NaOsF6 (R-3): calculated and measured properties

Lattice constant a
- measured: 5.37 Å (powder XRD)
- calculated, hybrid DFT (HSE06): 7.357 Å

Lattice constant c
- measured: 14.7 Å (powder XRD)
- calculated, hybrid DFT (HSE06): 7.268 Å